First-principles data

Cd3S2Te [No. 156], (11-20) slab, 8.5 Å film by DFT (r2SCAN) → theoretical electronic band gap 1.8 eV
Sc2Zn3In3 [Pmmm], Nb substituting for Sc, 1 in 8 by vdW-DF3-opt1 (remark: doubtful: it includes the strain energy of another functional's geometry) → ΔE_sub 1.0 eV
Ni3Fe [No. 194] by SevenNet-0 (machine-learned potential) → average volume per atom 11 Å3/atom; vs experiment: Ni3Fe (Pm-3m): volume = 11.14 Å³/atom (diffraction)
Ag2CrO2 [No. 164] by DFT-PBEsol → average volume per atom 13 Å3/atom
KLiCu2Cl4 [No. 23], (001) slab, 4.0 Å film by DFT (r2SCAN) → IP 5.6 eV
MgCu2 [No. 194], (10-10) slab, 4.3 Å film by DFT (r2SCAN) → average distance from each atom to its closest neighbor 2.542 Å, height difference between the highest and lowest nuclei in the film 2.824 Å, minimum nearest-neighbour distance 2.374 Å
Sc2Si3 [No. 43], lutetium on the scandium site, 1 in 12 by SevenNet-l3i5 (machine-learned potential) → ΔE_sub 0.2 eV
Sc6Ga2N [No. 225], (111) slab, 15.0 Å film by HSEsol → mean density of states in a window of roughly ±0.2 eV centred on EF 0.645 states/eV per atom
SrNi2Si [No. 59], (100) slab, 6.0 Å film by DFT (r2SCAN) → E_vac − EF 3.3 eV
AuPS2, neutral phosphorus vacancy in a sheet, 32-atom cell, from the pure elements by SevenNet-l3i5+D3(BJ) (machine-learned potential) → formation energy 0.9 eV
VRhNiZn [No. 99], (110) slab, 5.7 Å film by hybrid DFT (HSE06) → E_vac − EF 4.7 eV
Rh2B, (001) slab, about 8 Å thick, with Au for the outermost Rh by DFT-PBEsol → average distance from each atom to its closest neighbor 2.050 Å, thickness excluding van der Waals radii 6.509 Å, distance from a substituted site to the nearest host atom in the film 2.083 Å
zinc aluminate spinel [No. 227], silver on the aluminum site, 1 in 8 by BEEF-vdW (remark: doubtful: the moment doesn't fit the electron count, so bands are partly filled on this k-mesh) → net spin magnetisation per cell 1.873 μB, largest on-site spin moment 0.608 μB
In3Ga3B2As8 [Pm] by DFT (r2SCAN) → lattice parameter along the a axis 6.949 Å, b-axis lattice constant 3.954 Å, unit-cell edge length c 13.13 Å
Nb2VAu [No. 123], (110) slab, 9.1 Å film by HISS → mean density of states in a window of roughly ±0.2 eV centred on EF 0.711 states/eV per atom
K2YSbS4 [No. 10], neutral sulfur vacancy (next to 2 Sb and 1 Y), 32-atom cell, from the pure elements by r2SCAN+D3(BJ) → formation energy 3.0 eV